First-principles data

We ran SevenNet-l3i5 (machine-learned potential) on F2NbO4Ta (P4/mmm) (1 + 1 superlattice) and found that its C44 is 30.56 GPa and its VRH Poisson's ratio is 0.293.
When the indium aluminum gallium antimonide In4AlGaSb6 (P3m1) (1 + 1 superlattice) is calculated with PBE, the C44 is 18.63 GPa.
We ran PBE on rutile tin dioxide and found that its C44 is 86.67 GPa, its VRH Poisson's ratio is 0.289, its longitudinal wave velocity of the polycrystalline aggregate is 6.594 km/s, its transverse elastic wave velocity in the polycrystal is 3.592 km/s and its elastic Debye temperature θD is 514.1 K. As measured, SnO2 (P42/mnm) has a C44 of 103.1 GPa (single crystal, 300 K), a Poisson's ratio of 0.291 (polycrystal, 293 K), a longitudinal speed of sound of 7.062 km/s (rutile, 298 K, Hill average from single-crystal constants, ultrasonic pulse), a transverse speed of sound of 3.75 km/s (rutile, polycrystal) and a Debye temperature of 555 K (single crystal, from elastic constants, from ultrasonic elastic constants).
We ran SevenNet-0 (machine-learned potential) on LiBiO3 (lithium bismuthate) (R-3c) and found that its C44 is 59.05 GPa, its highest zone-center phonon frequency of the computed cell is 573.4 cm-1, its VRH Poisson's ratio is 0.278, its longitudinal wave velocity of the polycrystalline aggregate is 4.915 km/s, its transverse elastic wave velocity in the polycrystal is 2.727 km/s and its elastic Debye temperature θD is 387.8 K.
When GePbS2Se2Sn2 (P4/mmm) (1 + 1 superlattice) is calculated with PET-OMat-S (machine-learned potential), the C44 is 13.40 GPa, the VRH Poisson's ratio is 0.295, the longitudinal wave velocity of the polycrystalline aggregate is 3.808 km/s, the transverse elastic wave velocity in the polycrystal is 2.053 km/s and the elastic Debye temperature θD is 230.7 K.
When TaTiCo4Al2 intermetallic (P4/mmm) (1 + 1 superlattice) is calculated with PET-OMat-S (machine-learned potential), the C44 is 93.47 GPa, the VRH Poisson's ratio is 0.329, the longitudinal wave velocity of the polycrystalline aggregate is 5.607 km/s, the transverse elastic wave velocity in the polycrystal is 2.833 km/s and the elastic Debye temperature θD is 405.6 K.
When GeSSe (P3m1) is calculated with LDA, the C44 is 14.70 GPa, the highest zone-center phonon frequency of the computed cell is 349.9 cm-1 and the VRH Poisson's ratio is 0.295.
We ran MACE-MPA-0 (machine-learned potential) on LaCeBr6 (P-6) and found that its C44 is 22.53 GPa and its highest zone-center phonon frequency of the computed cell is 154.0 cm-1.
We ran PET-OMat-S (machine-learned potential) on Ni3SeS (R32) (2 + 2 superlattice) and found that its C44 is 41.22 GPa, its VRH Poisson's ratio is 0.325, its longitudinal wave velocity of the polycrystalline aggregate is 5.130 km/s, its transverse elastic wave velocity in the polycrystal is 2.614 km/s and its elastic Debye temperature θD is 359.6 K.
We ran PET-OMat-S (machine-learned potential) on the niobium chromium ruthenium carbide NbCr2RuC2 (P4mm) and found that its C44 is 92.67 GPa and its highest zone-center phonon frequency of the computed cell is 764.9 cm-1.
We ran PBE on BInP2 (P-4m2) and found that its C44 is 67.28 GPa, its highest zone-center phonon frequency of the computed cell is 627.9 cm-1, its VRH Poisson's ratio is 0.252, its theoretical Vickers hardness (Hv, empirical model) is 8.328 GPa, its longitudinal wave velocity of the polycrystalline aggregate is 6.213 km/s and its transverse elastic wave velocity in the polycrystal is 3.578 km/s.
We ran PET-OMat-S+D3(BJ) (machine-learned potential) on Mo2S2SeTe (R3m) (1 + 1 superlattice) and found that its C44 is 20.51 GPa and its VRH Poisson's ratio is 0.240.
We ran PET-OMat-S+D3(BJ) (machine-learned potential) on BrIP2Zn4 (P3m1) (1 + 1 superlattice) and found that its C44 is 3.26 GPa.
We ran SevenNet-0 (machine-learned potential) on the scandium gallium aluminum oxide Sc2GaAlO6 (R3) and found that its C44 is 77.03 GPa, its highest zone-center phonon frequency of the computed cell is 655.9 cm-1, its VRH Poisson's ratio is 0.305, its longitudinal wave velocity of the polycrystalline aggregate is 7.989 km/s, its transverse elastic wave velocity in the polycrystal is 4.232 km/s and its elastic Debye temperature θD is 642.3 K.
When the indium gallium aluminum arsenide In3GaAl2As6 (P-4m2) is calculated with MACE-MPA-0 (machine-learned potential), the C44 is 37.93 GPa, the highest zone-center phonon frequency of the computed cell is 328.1 cm-1, the VRH Poisson's ratio is 0.316, the theoretical Vickers hardness (Hv, empirical model) is 3.861 GPa, the longitudinal wave velocity of the polycrystalline aggregate is 4.448 km/s and the transverse elastic wave velocity in the polycrystal is 2.309 km/s.
We ran SevenNet-l3i5 (machine-learned potential) on GeMoSi (I4mm) and found that its C44 is 100.3 GPa and its highest zone-center phonon frequency of the computed cell is 402.4 cm-1.
When KLaHfSnO6 (P4/mmm) (2 + 2 superlattice) is calculated with MACE-MPA-0+D3(BJ) (machine-learned potential), the C44 is 75.25 GPa, the VRH Poisson's ratio is 0.272, the longitudinal wave velocity of the polycrystalline aggregate is 6.390 km/s, the transverse elastic wave velocity in the polycrystal is 3.576 km/s and the elastic Debye temperature θD is 495.5 K.
We ran MACE-MPA-0 (machine-learned potential) on the magnesium copper silicide MgCu2Si (P63/mmc) and found that its C44 is 0.43 GPa and its highest zone-center phonon frequency of the computed cell is 371.3 cm-1.
When MgVP2 (P63/mmc) is calculated with PET-OMat-S (machine-learned potential), the C44 is 57.68 GPa, the highest zone-center phonon frequency of the computed cell is 369.0 cm-1, the VRH Poisson's ratio is 0.315, the longitudinal wave velocity of the polycrystalline aggregate is 6.550 km/s, the transverse elastic wave velocity in the polycrystal is 3.405 km/s and the elastic Debye temperature θD is 449.1 K.
When the yttrium indium aluminum nitride YInAlN3 (P3m1) is calculated with SevenNet-0 (machine-learned potential), the C44 is 82.70 GPa, the highest zone-center phonon frequency of the computed cell is 570.0 cm-1, the VRH Poisson's ratio is 0.330, the longitudinal wave velocity of the polycrystalline aggregate is 6.632 km/s, the transverse elastic wave velocity in the polycrystal is 3.338 km/s and the elastic Debye temperature θD is 485.1 K.
When the hafnium zirconium tungsten nitride HfZrW2N4 (P-3m1) (1 + 1 superlattice) is calculated with SevenNet-0 (machine-learned potential), the C44 is 70.31 GPa, the VRH Poisson's ratio is 0.382, the longitudinal wave velocity of the polycrystalline aggregate is 6.229 km/s, the transverse elastic wave velocity in the polycrystal is 2.723 km/s and the elastic Debye temperature θD is 413.9 K.
When the iron cobalt rhodium nitride Fe2CoRhN (P4/mmm) (1 + 1 superlattice) is calculated with SevenNet-0 (machine-learned potential), the C44 is 22.72 GPa, the VRH Poisson's ratio is 0.381, the longitudinal wave velocity of the polycrystalline aggregate is 5.218 km/s, the transverse elastic wave velocity in the polycrystal is 2.285 km/s and the elastic Debye temperature θD is 341.7 K.
We ran PBEsol on Al2AsBi (P-4m2) and found that its C44 is 37.77 GPa, its highest zone-center phonon frequency of the computed cell is 338.6 cm-1, its VRH Poisson's ratio is 0.272, its longitudinal wave velocity of the polycrystalline aggregate is 4.292 km/s, its transverse elastic wave velocity in the polycrystal is 2.401 km/s and its elastic Debye temperature θD is 264.9 K.
When HgSSeZn (R3m) (1 + 1 superlattice) is calculated with Stillinger-Weber (force field), the C44 is 25.22 GPa, the highest zone-center phonon frequency of the computed cell is 425.2 cm-1, the VRH Poisson's ratio is 0.334, the longitudinal wave velocity of the polycrystalline aggregate is 3.943 km/s, the transverse elastic wave velocity in the polycrystal is 1.967 km/s and the elastic Debye temperature θD is 228.5 K.